DFT results

Calculations on neutral v_{Pd} (site 2 of 2) in Ca5Pd2Ge (No. 69) (32 atoms/cell) with GGA-PBEsol yield a N(E) within ~0.4 eV of EF of 0.578 states/eV per atom.

With HSE06, we obtain for Cs3K3TeS2Se3 (No. 146) a calculated energy band gap of 1.94 eV.

With PET-OMat-S (machine-learned potential), we obtain for LaAuAsH (P3m1) an isotropic shear modulus μ (Hill approximation) of 37.95 GPa, a Young's modulus (Voigt–Reuss–Hill average) of 97.59 GPa, a C11 of 156.4 GPa, a C12 of 62.65 GPa, a C13 of 48.33 GPa and a C33 of 86.80 GPa.

Calculations on CaP2 (P21/m) with MACE-MPA-0 (machine-learned potential) yield an isotropic shear modulus μ (Hill approximation) of 30.90 GPa, a Young's modulus (Voigt–Reuss–Hill average) of 77.30 GPa, a VRH Poisson's ratio of 0.251, a longitudinal wave velocity of the polycrystalline aggregate of 5.816 km/s, a polycrystalline transverse sound velocity of 3.354 km/s and a Debye temperature (elastic) of 404.7 K.

Calculations on neutral Ni_{i} in Y2Ni4ZnAs3 (No. 115) (supercell size: 30 atoms, reference: pure elements) with r2SCAN+rVV10 yield a formation energy of 2.09 eV.

With EV93, we obtain for BaCuAsS4 (No. 82) (remark: doubtful) an average high-frequency dielectric constant of 6.150 and a directionally averaged long-wavelength refractive index of 2.480.

With HSE06, we obtain for a neutral Pb vacancy in BaPb2S3 (P-3m1) (24-atom cell) a calculated widest band gap in the vicinity of the Fermi level of 1.264 eV and a calculated energy gap between occupied and unoccupied states of 0.747 eV.

With SCAN0, we obtain for a neutral H interstitial in LaNiO6At (P312) (27-atom cell) (remark: doubtful) a calculated widest band gap in the vicinity of the Fermi level of 1.920 eV.

With optB86b-vdW, we obtain for Zr4V2C3N3 (No. 156) a N(E) within ~0.4 eV of EF of 0.466 states/eV per atom, a DOS spin polarization near EF of 19.48 % and a largest single-site spin moment (m_max) of 1.042 μB.

With GGA-PBEsol, we obtain for Na substituting for Ca (11-fold site) in Ca2Pd3Sn2 (R3m) (25% Na) a N(E) within ~0.4 eV of EF of 0.475 states/eV per atom.

With SevenNet-l3i5 (machine-learned potential), we obtain for In2GaP2Sb (Cm) (remark: without LO-TO splitting) a highest Γ-point phonon frequency of 327 cm^-1.

Calculations on PtS2 (Pbca) with sX-LDA yield a calculated energy band gap of 1.70 eV. In the lab, PtS2 (P-3m1) shows a band gap of 0.7 eV (powder, quoted from Hulliger).